Calculated properties

Within r2SCAN+rVV10, the 193Ir Mössbauer spectrum of Er7IrI12 [R-3] is found to have an iridium quadrupole splitting Δ of -0.77 mm/s, an EFG V_zz (Ir) of -5.02 ×10²¹ V/m² and an asymmetry parameter η of the Ir EFG tensor of 0.00.
Within r2SCAN, Cs2Sr2C3O9 [I213, #199] is found to have a single-axis rms displacement u_rms (Cs, 0 K) of 0.046 Å, a single-axis rms displacement u_rms (Sr, 0 K) of 0.045 Å, a single-axis rms displacement u_rms (C, 0 K) of 0.057 Å and a single-axis rms displacement u_rms (O, 0 K) of 0.076 Å.
NpCsSe2 [P63/mmc, #194] was studied in r2SCAN+rVV10 shifted to the HSE06 gap, where its optical absorption coefficient for vertical transitions at a wavelength of 589 nm equals 12 per μm.
Within r2SCAN with HSE06 band edges, Nb on Zr's site in monoclinic ZrO2 [P21/c] is found to have an E(1+/0) - E_VBM of 3.92 eV, an E_CBM - E(1+/0) of 1.28 eV and an E_CBM - E(0/1-) of 0.80 eV.
Within r2SCAN shifted to the HSE06 gap, Ca6ON2F3 [C2/m] is found to have a principal refractive index at 589 nm (axis nearly normal to the ab plane) of 1.65, an index of refraction at 589 nm along a principal axis tilted 7° from a of 1.98 and a refractive index at 589 nm for light polarized at 3° to b of 2.28.
Al4AuPdCa2 [Amm2, #38] was studied in r2SCAN, where its EFG V_zz (Au) equals -12.5 ×10²¹ V/m² and its asymmetry parameter η of the Au EFG tensor equals 0.52.
Within r2SCAN+SOC, Ag3PF8 [C222, #21] (remark: The holes are so heavy that they may hop rather than move in bands, which the calculation assumes) is found to have an intrinsic electrical conductivity in the a direction divided by the relaxation time at 900 K of 0.00020 ×10¹⁸ per Ω m s, an undoped electrical conductivity over relaxation time along the b axis at 900 K of 0.00025 ×10¹⁸ per Ω m s and a ratio of c-axis electrical conductivity to relaxation time at 900 K without doping of 0.00010 ×10¹⁸ per Ω m s.
Within r2SCAN+rVV10 shifted to the HSE06 gap, SnBaOTe [Pnma, #62] is found to have an optical absorption coefficient for vertical transitions at a wavelength of 589 nm of 9.8 per μm.
AlVTe2O8 [P21/c] (on the r2SCAN+rVV10 structure) was studied in G0W0@PBE, where its calculated band gap equals 4.45 eV. In the lab, it shows a band gap of 2.9 eV (UV-vis diffuse reflectance).
Within r2SCAN with HSE06 band edges, interstitial Ba in Ba5Bi2O10 [Cc] (in equilibrium with the phases into which the crystal would decompose) (remark: further charges may be stable) is found to have a midgap formation energy of 1.81 eV.
Zn on the Ag site in ZnAgPO4 [P21, #4] (position 2a, x/a = 0.04, y/b = 0, z/c = -0.0) was studied in r2SCAN with HSE06 band edges (remark: further charges may be stable), where its E_CBM - E(1+/1-) equals 0.17 eV.
PtCoW [Imm2, #44] was studied in r2SCAN, where its EFG V_zz (Pt) equals -6.20 ×10²¹ V/m² and its asymmetry parameter η of the Pt EFG tensor equals 0.65.
Within r2SCAN, Al2PdIr [P4/mmm, #123] is found to have an EFG V_zz (Ir) of -10.1 ×10²¹ V/m², an asymmetry parameter η of the Ir EFG tensor of 0.00, an absolute value of eQV_zz/h at the iridium nucleus of 198 MHz and a highest Ir NQR frequency of 99.2 MHz.
Within r2SCAN+rVV10 with HSE06 band edges, the manganese(II) oxide (100) (Fm-3m)/lead selenide (100) (Fm-3m) interface (remark: this method missed its lab check) is found to have a CBM of MnO relative to PbSe of 2.37 eV.
Holes in Ca2CuZn2P3 [P63/mmc] was studied in HSE06+SOC, where its largest ratio of power factor to scattering time at 300 K equals 7.7 ×10¹⁰ W/(m K² s), its largest ratio of power factor to scattering time at 600 K equals 19 ×10¹⁰ W/(m K² s) and its largest ratio of power factor to scattering time at 900 K equals 30 ×10¹⁰ W/(m K² s).
Within r2SCAN+SOC, Ba4BiAsO [I4mm] (remark: The undoped crystal's own electrons and holes change the coefficient by 10 μV/K or more up to 10¹⁸ per cm³ at 600 K and up to 10¹⁹ at 900 K, and the second set's often at heavier doping and lower temperature too. Those values hang on the gap, and on giving electrons and holes the same relaxation time. r2SCAN usually makes a gap too narrow. HSE06 gives these bands a gap of 0.70 eV) is found to have a Seebeck coefficient S_a of the undoped material at 300 K of -8 uV/K.